Calculations on HgHf2 (I4/mmm) with r2SCAN+rVV10 yield an average volume per atom of 21.2 Å3/atom.

Calculations on MnP-type platinum monogermanide(001) surface with DFT (r2SCAN) yield a specific surface energy of 1.10 J/m2.

Calculations on ScInTe3 (C2/m) with DFT (r2SCAN) yield a G-modulus of 17 GPa and a Young modulus of 45 GPa.

Calculations on InCu2Sr2(011) surface (Immm) with DFT (r2SCAN) yield a specific surface energy of 0.64 J/m2.

With r2SCAN, from the Fermi surface, we obtain for NbMo (Pm-3m) an average plasma frequency of 8.41 eV.

With DFT (r2SCAN), we obtain for Sn3Fe (Cmce) an average volume per atom of 22.8 Å3/atom.

With DFT (r2SCAN), we obtain for NiMnAs (P-62m) a bulk modulus of 118 GPa.

Calculations on MgP4 (P21/c) with HSEsol yield a theoretical E_gap of 1.05 eV.

With r2SCAN+rVV10, under hydrostatic pressure, we obtain for AlSiO3 (P-31m) a bulk modulus B under hydrostatic conditions of 166 GPa.

With DFT (r2SCAN), we obtain for KAuSn (C2/m) a formation enthalpy of -0.36 eV per atom.

With Eliashberg theory (on r2SCAN's linear response, with PBEsol's spin-orbit correction), we obtain for actinium dihydride (Fm-3m) a r2SCAN electronic specific heat coefficient γ, including any spin-orbit correction of 2.61 mJ/(mol K²), a Tc (anisotropic Eliashberg, r2SCAN, any SOC correction included) of 0.0 K, an electron-phonon interaction constant λ of 0.26, a superconducting Tc within the isotropic approximation to Eliashberg theory of 0.0 K, a λ⟨ω²⟩ (r2SCAN, with any SOC correction) of 681 meV² and a logarithmic average phonon frequency ω_log in r2SCAN, including any spin-orbit correction of 17.5 meV.

With DFT (r2SCAN), we obtain for SnTl2O3 (Pnma) a bulk modulus of 45 GPa.

With r2SCAN, intrinsic part, bands filled at 300 K, we obtain for AlCr3Ta2 (R-3m) a r²SCAN intrinsic SHC for a spin current polarized along its flow direction of 70 ħ/e S/cm and an intrinsic spin Hall conductivity calculated with r²SCAN of -394 ħ/e S/cm.

Calculations on BaIn2Sb4 (Pnma) with r2SCAN+rVV10 yield a volumetric mass density of 6.22 g/cc, an energy relative to competing phases of 1 meV/atom and an E_coh of 3.17 eV per atom. In experiments on BaIn2Sb4 (Pnma), the density is 6.327 g/cm³ (orthorhombic, calculated from lattice parameters).

Calculations on Ti2CSe (P6_3/mmc) with DFT (r2SCAN) yield a formation enthalpy of -1.22 eV per atom.

Calculations on ordered CdSe0.5S0.5 (P3m1) with hybrid DFT (HSE06) yield a HSE06 BTE lattice thermal conductivity κL in the best-conducting direction at 300 K of 10.34 W m-1 K-1.

Calculations on chalcopyrite ZnGeAs2 (I-42d) with DFT (r2SCAN) yield an average volume per atom of 22.5 Å3/atom. When it is measured, the volume is 22.40 Å³/atom (diffraction).

Calculations on o-phosphoric anhydride(111) surface with DFT (r2SCAN) (remark: may be polar) yield a specific surface energy of 0.96 J/m2.

With r2SCAN, with independent particles, we obtain for YPdGa (Pnma) a film k at 193 nm of 1.64 and a thin-film refractive index (n) at λ = 193 nm of 1.38.

Calculations on GaMg4Na (Pmma) with r2SCAN, for the best-conducting or the mean polarisation yield a lowest plasmon energy (best-conducting or mean polarization) of 10.68 eV.

With DFT (PBEsol), we obtain for L21 AlNi2Sc (wavelength: 633, thickness: 10) a minimum plasma energy over polarizations of 5.37 eV, an intermediate-to-maximum principal plasma frequency ratio of 1, a R at 633 nm of 41 %, a Q_LSP (−ε′/ε″) at 633 nm of 0.00, a lightness index L* of 71 and a CIELAB red–green component of -1.

With r2SCAN+rVV10, we obtain for SnRb2O2 (P-1) an average volume per atom of 23.9 Å3/atom. Experiment gives SnRb2O2 (P212121) a volume of 24.10 Å³/atom (diffraction).

Calculations on cubic antiperovskite lithium oxide chloride with hybrid DFT (HSE06) yield an average volume per atom of 11.4 Å3/atom.

Calculations on OsTa8 (I4/mmm) with r2SCAN+rVV10 yield a G-modulus of 76 GPa and a Young modulus of 204 GPa.

With r2SCAN+rVV10, we obtain for BiTlP2Se6(11-1) surface (P2_1/c) a specific surface energy of 0.28 J/m2.

Calculations on ferroelectric lithium metaniobate (R3c) with DFT (r2SCAN) yield a theoretical E_gap of 3.99 eV. Experimentally, LiNbO3 (R3c) has a band gap of 4.2 eV (trigonal, single crystal).

Calculations on Bi5Sn2Na4(001) surface (P2/m) with r2SCAN+rVV10 yield a specific surface energy of 0.45 J/m2.

With DFT (r2SCAN), we obtain for MoNbB (Cmcm) (substrate: TiO2(001)) a strain at the best simple match to rutile TiO2(001) of 2.6 % and a smallest cell that fits rutile TiO2(001) within 2% of 106 Å².

Calculations on Cd6Mg5 (Cmmm) with DFT (r2SCAN) yield a formation enthalpy of -0.07 eV per atom.

With DFT (r2SCAN), we obtain for Co9Lu2Ca(01-18) surface (R-3m) a specific surface energy of 1.88 J/m2.

With r2SCAN+rVV10, we obtain for SnSc5Te5 (C2/m) a G-modulus of 37 GPa and a Young modulus of 92 GPa.

With DFT (r2SCAN), we obtain for ReTa2B2(201) surface (P4/mbm) a workfunction of 4.70 eV.